r²SCAN predicts that GdPdSi (space group Pmmn) has a Si 3p electron count per atom (filled states) of 3.0 and an occupied Si 3p band center relative to the Fermi level of -2.88 eV.
r²SCAN gives cobalt distannide (space group C2/m) an average volume per atom of 20 Å³/atom. In experiments on CoSn2 (I4/mcm), the volume is 18.42 Å³/atom (diffraction).
r²SCAN predicts that La4Mg3Sn (space group R-3m) has an energy width ΔE of the hyperbolic window of 0.00 eV and an average imaginary part of the interband relative permittivity (800–2500 nm) of 33.
r²SCAN gives La3Pd5Si (space group Imma) an imaginary dielectric function ε2 (interband only) at 0.5 eV of 61, an imaginary dielectric function ε2 (interband only) at 0.75 eV of 48, an imaginary dielectric function ε2 (interband only) at 1 eV of 34, an imaginary dielectric function ε2 (interband only) at 1.25 eV of 26, an imaginary dielectric function ε2 (interband only) at 1.5 eV of 21 and an imaginary dielectric function ε2 (interband only) at 2 eV of 18.
r2SCAN+rVV10 predicts that SrBi2As2 (space group R-3m) has a CIELAB lightness L* of 74, an a* value of -5, a b* of -1 and a CIE 1976 a,b chroma of 5.
r2SCAN+rVV10 gives RbSiH (space group P21/m) a formation energy relative to the convex hull of 41 meV/atom, a cohesive energy (E_coh) of 2.82 eV/atom and a D_calc of 2.68 g/cm³.
r²SCAN gives Pd12ZnAl3 (space group P4/mmm) an intensity reflection coefficient at 450 nm of 61 %, an intensity reflection coefficient at 550 nm of 66 %, an intensity reflection coefficient at 633 nm of 62 % and an intensity reflection coefficient at 650 nm of 60 %.
r²SCAN gives La2Ir2Ga3 (space group C2/m) a formation enthalpy of -0.8 eV/atom.